DFT results

At the r²SCAN+rVV10 level, TlPb2Br5 (I4/mcm) shows a volume of 31 Å³/atom. At the r²SCAN+rVV10 level, AlCrO₂(OH)₂ (P3m1) shows a volume of 8 Å³/atom. At the HSE06 level, CoCrO4 (I-4) shows a calculated least direct gap of 2.50 eV. According to r²SCAN+rVV10, CdSe (Pm-3m) has a formation energy of -0.1 eV/atom. Measurements on CdSe (P63mc) find a formation enthalpy of -32.6 kcal/mol (300 K). According to r²SCAN, Ba2InGaO5 (Imma) has a calculated band gap of 2.1 eV. According to G0W0 with spin-orbit coupling, BaSc₂Se₄ (Cmcm) has a calculated band gap of 1.8 eV. According to HSE06, TlAuS (Pnma) has a calculated least direct gap of 1.55 eV and a calculated band gap with spin-orbit coupling of 1.16 eV. At the r²SCAN level, NaMn2ScO6 (P21/m) shows a calculated least direct gap of 1.74 eV. According to r²SCAN+U, RbCuCoF₇ (Pc) has a density of 4.18 g/cm³ and an energy above competing phases of 14 meV/atom. According to r²SCAN+rVV10, KOH·2H₂O (Pmm2) has a net magnetic moment of 0.0 μB/atom. According to GGA-PBE, Ta₃Os₂Ir₅Cu₁₀ (P4/mmm) has a formation energy of -0.2 eV/atom. At the HSE06 level, CaBe₂N₂ (P4/mbm) shows a formation energy of -1.1 eV/atom. At the r²SCAN+U level, Li2Mn3CrO8 (C2/m) shows a largest atomic moment of 3.35 μB, a magnetisation of 0.59 T and a lead of parallel spins over the best other order of -7 meV per magnetic atom. At the GGA-PBE level, KB2F7 (C2) shows a density of 1.62 g/cm³, an energy above competing phases of 7 meV/atom and a cohesive energy of 5.08 eV/atom. At the optB86b-vdW level, CaCO3 (R32) shows a volume of 12 Å³/atom. When CaCO3 (R-3c) is measured, the volume is 12.27 Å³/atom (diffraction). According to HSEsol, Cs₂AgCuBr₆ (I4/mmm) has a calculated least direct gap of 0.41 eV, a density of 4.92 g/cm³ and an energy above competing phases of 20 meV/atom.